Calculated properties

With PBEsol, we obtain for ordered AlAs$_{0.5}$Sb$_{0.5}$ (No. 129) (remark: without LO-TO splitting) a highest-frequency Γ mode without LO–TO splitting of 271 1/cm.
Calculations on LaAl2Sb (P4/mmm) with MACE-MPA-0 (machine-learned potential) yield an elastic stiffness coefficient c$_{44}$ of 29.30 GPa, a ν$_{VRH}$ of 0.347, a longitudinal acoustic velocity (polycrystalline average) of 4.053 km s⁻¹, a transverse elastic wave velocity in the polycrystal of 1.960 km s⁻¹ and a Debye temperature Θ$_D$ from the average sound velocity of 225.9 K.
Calculations on Mg$_3$Pt$_2$Au (No. 123) with HSE06 (remark: without LO-TO splitting) yield a highest-frequency Γ mode without LO–TO splitting of 316 1/cm.
Calculations on Mg$_3$Pt$_2$CuGa$_3$ (No. 189) with HSE06 yield an E$_f$ of -0.58 eV atom⁻¹.
Calculations on CrAu$_4$ (No. 12) ((001) biaxial strain, ε = +3%) with LDA yield a net spin moment of 0.00 μ_B/atom.
With PBEsol, we obtain for half-Heusler TiPtGe (No. 216) a softest optical mode frequency at q = 0 (negative if unstable) of 198.2 1/cm, an average lattice thermal conductivity at 300 K of 27.43 W/(m K) and an isotropic average of the lattice thermal conductivity tensor at 300 K in the absence of isotopic disorder of 28.26 W/(m K).
With PBEsol, we obtain for CrNi$_2$Pd (No. 123) a compression modulus of 211 GPa.
Calculations on KLuS$_2$ (No. 166) with r2SCAN (remark: without LO-TO splitting) yield a highest-frequency Γ mode without LO–TO splitting of 286 1/cm. Measurements on it find a highest zone-centre phonon of 287 cm⁻¹ (single crystal, 300 K, Raman).
With PBEsol+U, we obtain for Nb2MoO8 (Cm) a direction-averaged hole mass m$_h$ (harmonic mean) of 1.999 m_0.
Calculations on TiNb$_2$Al$_9$ (No. 69) (pressurized to 5 GPa) with r2SCAN yield a softest optical mode frequency at q = 0 (negative if unstable) of 136.4 1/cm.
Calculations on Nb3Ru4Cu (I4/mmm) (-1.2% biaxial strain in the (001) plane) with r2SCAN yield a unit cell dimension a of 4.369 Å, a c of 12.45 Å, a density of 10.44 g/cm^3, a mean nearest-neighbour distance of 2.630 Å, a shortest bond length from Cu to its first coordination sphere of 2.694 Å and a distance from Cu to its farthest first-shell neighbor of 3.089 Å.
With N12-SX, we obtain for MgHfCuZn (No. 216) a theoretical bandgap of 0.00 eV.